Calculated properties

* CdZn2O3 (space group No. 8), +1.5% uniaxial strain along [100]: PBE+D3 energy relative to the unstrained cell 0.790 meV/atom, uniaxial stress, positive in tension 1.239 GPa
* RbMnSO4 (space group No. 14): PBE+U formation energy -1.88 eV/atom
* shandite Ni3Pb2S2: DFT (PBE) volume 18.4 Å³/atom [observed: volume = 17.51 Å³/atom (diffraction)]
* SnSiO4 (space group F222), -3% biaxial strain in the (001) plane, other dimensions held: DFT (PBE) electron effective mass 0.60 m_e